[r2SCAN+rVV10] LiNbO3-type manganese metastannate: maximum local spin moment = 4.052 μ_B
[DFT (PBE)] CsVAs₂Te₇ (space group C2, #5): maximum local spin moment = 1.729 μ_B
[DFT-LDA] MnZnCl₂Br₂ (space group C2/m, #12), in the MnNiCl₂Br₂ lattice: maximum local spin moment = 4.364 μ_B
[DFT (PBE)] Cu2MnSnS4 (space group I-4): maximum local spin moment = 4.036 μ_B; vs experimental value: Cu2MnSnS4 (I-42m): ordered moment 4.28 μB (single crystal, for Mn, 2 K, single-crystal neutron diffraction)
[HSE06 hybrid DFT] SrTi2HfO6 (space group R32), at 6 GPa: maximum local spin moment = 0.608 μ_B
[PBE+U] AgV₃Co₂O₈ (space group P-1, #2): maximum local spin moment = 2.690 μ_B
[PBE+U] Cs2Mn2O3 (space group P21/c): maximum local spin moment = 4.540 μ_B
[r2SCAN meta-GGA] MoV₃O₈ (space group C2/m, #12) (remark: doubtful: two programs disagree under PBEsol): maximum local spin moment = 1.511 μ_B